Calculated properties

1. 2H-SiGe, under biaxial strain of +1.2% in the (0001) plane: HSE06 calculated band gap 0.9 eV; vs experimental value: Si0.5Ge0.5 (alloy, amorphous): optical gap 1.43 eV (film, hydrogenated a-Si,Ge:H, about 50 at.% Ge, magnetron sputtered, Tauc plot)
2. CdI2-type MgI2 (P-3m1), -1% biaxial strain in the (0001) plane: LDA mean atomic volume 31 Å^3/atom; vs experimental value: unstrained MgI2 (P-3m1): volume 34.18 Å³/atom (150 K, diffraction)
3. orthorhombic MgMn2Se3 (Cmcm, #63): PBEsol magnetic moment 0.0 μB per atom
4. monoclinic Co4B3 (C2/c, #15), under biaxial strain of +1.5% in the (100) plane: PBE longest center-to-vertex distance in the B coordination polyhedron 2.483 Å, lattice strain Δd/d0 of the (100) planes -1.064 %
5. orthorhombic HfZr2TiN4 (Pmm2, #25), under biaxial strain of -3% in the (001) plane: r2SCAN mean atomic volume 11 Å^3/atom
6. wurtzite GaAs (P63mc), +2.25% shear strain between [11-20] and [1-100]: rSCAN calculated minimum direct energy gap 0.836 eV; vs experimental value: unstrained GaAs (F-43m): band gap 1.42 eV (298 K, direct)
7. GeS, sheet, +0.75% uniaxial strain along a shortest lattice vector: WC calculated minimum direct energy gap 1.911 eV
8. trigonal TiSi3O8 (P3, #143), 1.5 GPa: WC calculated minimum direct energy gap 4.387 eV